First-principles data

| crystal | space group | theory | binding energy of the lowest direct exciton [eV] | energy of the lowest bright exciton [eV] | refractive index at 589 nm with excitons | experimental value |
|---|---|---|---|---|---|---|
| AlSCl | P3m1 | HSE06+BSE | 0.472 | 4.649 | 2.080 | - |
| perovskite KMgF3 | Pm-3m | HSE06+BSE | 1.588 | 8.392 | 1.466 | refractive index = 1.404 (powder, at 589 nm, grain immersion) |
| layered perovskite Rb2MgF4 | - | HSE06+BSE | 1.517 | 7.279 | 1.510 | - |
| Li3H3I2ClBr3 | Cm | HSE06+BSE | 1.462 | 4.038 | 1.939 | - |